CsAuAgCl3 (Ama2) was studied in PBE+D4, where its formation energy equals -0.89 eV/atom. Within PBEsol, a 2D form of TaMoS₂Se₂ (+0.5% in-plane biaxial strain) is found to have an average nearest-neighbor distance of 2.453 Å, a geometric thickness (center to center of the outermost atoms) of 3.296 Å, a shortest Ta–neighbor distance in the first coordination shell of 2.439 Å and a distance from tantalum to the furthest atom in its first coordination sphere of 2.587 Å. Within HSE06@PBE, cubic ZnS (+1.5% isotropic strain within the (001) plane) is found to have a theoretical E_gap of 3.26 eV. Experiment gives unstrained ZnS (zincblende, F-43m) a band gap of 3.66 eV (300 K). In2NAs (R3m) (+1% uniaxial strain along [0001]) was studied in r²SCAN, where its average Poisson strain equals -0.276 %. Within SevenNet-0 (machine-learned potential), monoclinic NiAgCu₂ (P2, #3) ((001) in-plane biaxial strain of +4.5%, no out-of-plane cell relaxation) is found to have an energy relative to the unstrained structure of 40.37 meV per atom and an avg. in-plane stress (+ = tension) of 9.567 GPa. Within PBEsol, monoclinic PtCu₃Sn₄ (P2/m, #10) is found to have a cell volume per atom of 18.8 Å3/atom. orthorhombic Cs₂HgGeCl₆ (Amm2, #38) was studied in r²SCAN, where its cell volume per atom equals 30.9 Å3/atom. Within PBE, Tb3MnNiB6 (P63/m) is found to have an a-axis lattice constant of 8.483 Å and a cell parameter along the c axis of 5.017 Å. Within PBEsol, monoclinic ordered Al₀.₅In₀.₅GaZnO₄ (Pm, #6) (-0.5% [100] uniaxial strain) is found to have an energy relative to the unstrained structure of 0.167 meV per atom and an axial stress under uniaxial loading (tensile positive) of -0.867 GPa. Within GLLB-SC, orthorhombic ordered Ge₀.₅Si₀.₅O₂ (Cmmm, #65) (+1% [100] uniaxial strain) is found to have a theoretical E_gap of 5.46 eV. rhombohedral ordered Mg₀.₅Zn₀.₅Te (R3m, #160) was studied in PBEsol, where its cell volume per atom equals 30.6 Å3/atom. rhombohedral B₃AlP₂As₂ (R3m, #160) was studied in TPSS, where its near-Fermi-level density of states (DOS, window half-width ≈ 0.2 eV) equals 0.153 states/eV per atom. Within HSE06@PBE, trigonal ordered Ga₀.₅Al₀.₅N (P3m1, #156) is found to have a theoretical Eg^dir of 3.992 eV. Within SCAN, orthorhombic CoFe (Cmmm, #65) (under uniaxial strain of +1% in the [001] direction, other dimensions fixed) is found to have a magnetization M of 2.33 μB per atom. When CoFe (Pm-3m) is measured, the net moment is 2.42 μB/atom (at room temperature, by vibrating sample magnetometry, on an annealed powder). Within PBE+D3(BJ), monoclinic H₃GaO₃ (P2₁/c, #14) (in the unit cell of H₃AlO₃) is found to have a theoretical Eg^dir of 4.474 eV. 2H-WSe₂ ((0001) in-plane biaxial strain of -4.5%, no out-of-plane cell relaxation) was studied in PBE+D3(BJ) (remark: without LO-TO splitting), where its highest optical phonon frequency at Γ equals 317 cm⁻¹. When unstrained WSe2 (P63/mmc) is measured, the highest zone-centre phonon is 310 cm⁻¹ (resonant Raman scattering). cubic RbCdF3 (Pm-3m) was studied in GW (G0W0@PBE), where its theoretical E_gap equals 6.06 eV. cubic perovskite LaCoO₃ (at 6 GPa) was studied in r²SCAN, where its near-Fermi-level density of states (DOS, window half-width ≈ 0.2 eV) equals 0.710 states/eV per atom, its near-EF spin polarization equals -77.06 % and its largest local magnetic moment (spin contribution) equals 1.307 μB. TaNbC2 (P-6) was studied in r2SCAN+rVV10+SOC, where its formation energy equals -0.19 eV/atom. monoclinic PtCo₇Ge₇Si (Cm, #8) (-1% isotropic strain within the (010) plane) was studied in PBEsol, where its distance from cobalt to the furthest atom in its first coordination sphere equals 2.960 Å and its lattice strain perpendicular to the (010) planes equals 1.612 %. Within PBEsol, trigonal Hf₃Mo₂WC₃N₃ (P31m, #157) is found to have a near-Fermi-level density of states (DOS, window half-width ≈ 0.4 eV) of 0.362 states/eV per atom. MnRuO3 (R3c) was studied in r²SCAN (remark: doubtful), where its magnetization M equals 0.60 μB per atom. h-MgO (-0.8% isotropic strain within the (11-20) plane) was studied in PBE, where its lattice strain perpendicular to the (11-20) planes equals 0.883 %. Within r²SCAN, CoNi3Si8 (Pmmm) (+1.5% biaxial strain in the (001) plane) is found to have a cell volume per atom of 13.0 Å3/atom.